Computed values

When ZrSiC2 (#26) is calculated with PET-OMat-S (machine-learned potential) (remark: doubtful: the cell and its end members may not have kept one structure), the energy of mixing ΔE_mix (reference states: SiC and ZrC, both in space group P63mc) is 326.6 meV per atom. When a (11-20) slab of magnesium zinc oxide (MgZnO2) (#160) (6.5 Å film) is calculated with DFT-PBE, the IP is 5.6 eV. We ran DFT-PBE on a (11-20) slab of beryllium bismuth iodide (Be2BiI) (#156) (8.2 Å film) (remark: doubtful: the cells may differ in a second way, such as a distortion that only some of them made, so their differences needn't come from the stated change) and found that its IP is 4.1 eV. We ran MACE-MPA-0 (machine-learned potential) on titanium niobium tantalum oxide (TiNb2TaO8) (#6) and found that its volume per atom is 12 Å^3/atom. When the (010) surface of In2AlSb2As (Imm2) (19.9 Å film) is calculated with DFT-PBE, the EA is 4.0 eV. We ran PET-OMat-S (machine-learned potential) on intermetallic Ga4AlBi5 (#44) and found that its GH is 19.39 GPa and its E_Hill is 49.28 GPa. We ran DFT-PBEsol on a sheet of niobium(IV) sulfide and found that its E_vac − EF is 6.1 eV. We ran DFT (LDA) on a (100) slab of intermetallic WMo5 (#10) (8.1 Å film) and found that its electronic density of states near the Fermi level (within about 0.2 eV) is 0.760 states/eV per atom. When a (001) slab of naquite (iron monosilicide) (6.6 Å film) is calculated with SevenNet-0 (machine-learned potential), the surface energy is 2.0 J/m^2. We ran DFT-PBEsol on neutral hafnium on the silicon site (site 1 of 2) in HfSi3O8 (#12) (24-atom cell, from the pure elements) (remark: doubtful) and found that its ΔEf is -1.2 eV. When yttrium orthoniobate (#13) is calculated with WC (remark: doubtful: it includes the strain energy of another functional's geometry), the formation enthalpy is -3.3 eV/atom. We ran PBE+D3(BJ) on a (11-20) slab of InAlPAs (#160) (10.3 Å film) (remark: doubtful: it includes the strain energy of another functional's geometry) and found that its surface energy is 0.8 J/m^2. We ran DFT-PBEsol on a (110) slab of chalcopyrite silver gallium disulfide (18.0 Å film) and found that its surface energy is 0.4 J/m^2. When the (100) surface of TiVO4 (P-421m) (9.1 Å film) is calculated with r2SCAN+D3(BJ)-ATM, the IP is 5.8 eV. We ran DFT-PBE on neutral silicon on the germanium site in Sn2GeSi (#115) (32-atom cell, from the pure elements) (remark: doubtful: it includes the strain energy of another functional's geometry) and found that its ΔEf is 0.2 eV. When a (100) slab of tin antimonide (#123) (18.6 Å film) is calculated with DFT (LDA), the E_vac − EF is 4.6 eV. When platinum palladium silicide (PtPdSi2) (#31) is calculated with revPBE (remark: doubtful: it includes the strain energy of another functional's geometry), the formation enthalpy is -0.6 eV/atom. Measurements on InAs (F-43m) find a volume of 27.79 Å³/atom (diffraction). We ran WC on zinc-blende InAs (F-43m) and found that its volume per atom is 29 Å^3/atom. When a sheet of Sb4S3Te3 is calculated with DFT (r2SCAN) (remark: doubtful), the IP is 5.2 eV. When Ge2Al2S5 (#164) is calculated with DFT (r2SCAN) (remark: doubtful), the electronic density of states near the Fermi level (within about 0.2 eV) is 0.025 states/eV per atom. When Ga2PSb (#156) is calculated with PBEsol+D3(BJ), the electronic density of states near the Fermi level (within about 0.4 eV) is 0.085 states/eV per atom. As measured, CdS (phase not stated) has an ionisation energy of 6.7 eV (single crystal, (110) face, 1x1 surface). We ran DFT-PBE on a (110) slab of zincblende cadmium monosulfide (18.8 Å film) and found that its IP is 6.0 eV. When Sc2InGaN4 (P4/mmm) is calculated with DFT-PBEsol, the lattice parameter a is 3.167 Å, the c is 8.964 Å, the theoretical density is 6.104 g cm⁻³, the average nearest-neighbor distance ⟨dNN⟩ is 2.148 Å and the shortest nearest-neighbor distance is 2.104 Å. When a (001) slab of SnGeO4 (#14) (5.1 Å film) is calculated with DFT (LDA) (remark: doubtful: it includes the strain energy of another functional's geometry), the surface energy is 1.7 J/m^2. When a (11-20) slab of tin monophosphide (#164) (4.2 Å film) is calculated with BLYP (remark: doubtful: it includes the strain energy of another functional's geometry), the surface energy is 0.3 J/m^2. Measurements on bulk KO3Cl (P21/m) find a band gap of 8.0 eV (reflection and photoemission yield spectra). We ran HSE06@PBE on a (100) slab of KO3Cl (#62) (20.7 Å film) and found that its theoretical minimum direct band gap is 7.027 eV. Experiment gives GeSe (Pnma) an electron affinity of 4.27 eV (ionisation energy less the band gap). When a sheet of alpha-germanium(II) selenide (#62) (4 layers) is calculated with DFT (LDA), the EA is 3.9 eV. When Ge4TeSe3 (#160) is calculated with DFT-PBE, the C33 is 32.78 GPa, the C44 is 24.93 GPa, the Poisson's ratio from the Hill-averaged bulk and shear moduli is 0.241, the polycrystalline longitudinal sound velocity is 3.397 km s⁻¹, the polycrystalline transverse sound velocity is 1.983 km s⁻¹ and the elastic Debye temperature θD is 223.7 K. We ran DFT-PBE on a (001) film of intermetallic PtGa (about 8 Å thick, with Co for the outermost Pt) and found that its average nearest-neighbor distance ⟨dNN⟩ is 2.459 Å, its thickness between the outermost atoms is 5.156 Å and its distance from a substituted site to the nearest host atom in the film is 2.454 Å. When a (100) film of calcium monosilicide (about 11 Å thick, with Y for the outermost Ca) is calculated with DFT-PBEsol, the electronic density of states near the Fermi level (within about 0.2 eV) is 0.720 states/eV per atom. We ran vdW-DF-C09 on a substitutional antimony impurity at the tellurium site in WTiS2Te2 (#187) (1 in 8) (remark: doubtful: it includes the strain energy of another functional's geometry) and found that its substitution energy E_sub is 0.4 eV. When a neutral tellurium-site vacancy (site 1 of 3) in a sheet of Sb4SeTe5 (20-atom cell) is calculated with HSE06@PBE (remark: doubtful), the EA is 4.1 eV.